First-principles data

Q: What does GGA-PBEsol give for an ultrathin sheet of TaAlSe2Te2?
A: The density of states within about 0.2 eV of the Fermi level is 0.274 states/eV per atom.

Task: estimate the GGA-PBEsol result for B2 AlNi.
Answer: density of states within about 0.2 eV of the Fermi level 0.412 states/eV per atom and mean Fermi velocity 7.036 10⁵ m/s

Task: estimate the GGA-PBEsol result for an ultrathin sheet of W2SeTe3 (-0.75% biaxial strain in its plane) (remark: doubtful).
Answer: density of states within about 0.2 eV of the Fermi level 0.142 states/eV per atom

Task: estimate the GGA-PBEsol result for L12 Co3Ta (Pm-3m).
Answer: density of states within about 0.2 eV of the Fermi level 0.990 states/eV per atom, mean Fermi velocity 2.520 10⁵ m/s, shear modulus (Hill average) 149.5 GPa, Young's modulus (Hill average) 379.3 GPa, elastic constant C11 413.6 GPa and elastic constant C12 203.3 GPa

Task: estimate the GGA-PBEsol result for MnCoFe2 (P4/mmm).
Answer: density of states within about 0.2 eV of the Fermi level 1.084 states/eV per atom, mean Fermi velocity 2.129 10⁵ m/s, spin polarisation near the Fermi level 10.84 % and largest spin moment on one atom 2.309 μB

Q: What does GGA-PBE give for AlGa4TaTi4 (C2/m) (+2% uniaxial strain along [001], other dimensions held)?
A: The density of states within about 0.2 eV of the Fermi level is 0.685 states/eV per atom, the energy relative to the unstrained cell is 3.632 meV/atom and the uniaxial stress, positive in tension is 4.116 GPa.

Q: What does GGA-PBEsol give for an ultrathin sheet of SnVSe4 (-0.8% biaxial strain in its plane) (remark: doubtful)?
A: The density of states within about 0.2 eV of the Fermi level is 0.388 states/eV per atom, the largest spin moment on one atom is 0.000 μB and the spin polarisation near the Fermi level is 37.71 %.

Task: estimate the GGA-PBEsol result for GaMnCu2Se4 (I-4) (+0.8% biaxial strain in the (001) plane).
Answer: density of states within about 0.2 eV of the Fermi level 0.348 states/eV per atom, spin polarisation near the Fermi level 98.90 % and largest spin moment on one atom 4.060 μB

Task: estimate the GGA-PBE result for AlNb2C MAX phase (P63/mmc) (+0.75% biaxial strain in the (0001) plane).
Answer: density of states within about 0.2 eV of the Fermi level 0.410 states/eV per atom, energy relative to the unstrained cell 1.560 meV/atom and mean in-plane stress, positive in tension 2.269 GPa

Q: What does PBE+D3(BJ) give for 3R-TaS2?
A: The density of states within about 0.2 eV of the Fermi level is 0.730 states/eV per atom, the mean Fermi velocity is 2.784 10⁵ m/s, the Drude plasma energy (mean over directions) is 3.047 eV, the Drude plasma energy (in the basal plane) is 3.704 eV, the Drude plasma energy (along c) is 0.653 eV and the resistivity times mean free path, ρλ (mean over directions) is 16.13 10⁻¹⁶ Ω m².
In the lab, TaS2 (P63/mmc) shows a plasma energy of 2.98 eV (roughly, in the basal plane, from the integrated optical conductivity, on a single crystal).

Task: estimate the GGA-PBE result for SnMnSe3 (R3).
Answer: density of states within about 0.2 eV of the Fermi level 0.414 states/eV per atom, spin polarisation near the Fermi level 11.39 % and largest spin moment on one atom 3.997 μB

Task: estimate the optB88-vdW result for hcp In.
Answer: density of states within about 0.2 eV of the Fermi level 0.473 states/eV per atom and mean Fermi velocity 12.39 10⁵ m/s

Q: What does GGA-PBEsol give for VFeO4 (Cmmm) (at 15 GPa)?
A: The density of states within about 0.2 eV of the Fermi level is 0.654 states/eV per atom, the spin polarisation near the Fermi level is -64.92 % and the largest spin moment on one atom is 1.335 μB.
As measured, VFeO4 (P-1) at ambient pressure has an ordered moment of 4.51 μB (for Fe, the largest of three sites, along the ellipse's major axis, at 2 K, by neutron diffraction).

Q: What does GGA-PBEsol give for CaCu5-type Co5La (P6/mmm) (at 6 GPa)?
A: The density of states within about 0.2 eV of the Fermi level is 1.535 states/eV per atom, the spin polarisation near the Fermi level is -75.93 % and the largest spin moment on one atom is 1.397 μB.
Experiment gives Co5La (P6/mmm) at ambient pressure an ordered moment of 1.76 μB (for Co, 293 K, time-of-flight neutron powder diffraction).

Q: What does GGA-PBE give for Mo2NbW (P2/m)?
A: The density of states within about 0.2 eV of the Fermi level is 0.459 states/eV per atom and the mean Fermi velocity is 7.560 10⁵ m/s.

Task: estimate the SCAN result for AuTe2I (Pmma) (-0.8% uniaxial strain along [010]) (remark: doubtful).
Answer: density of states within about 0.2 eV of the Fermi level 0.082 states/eV per atom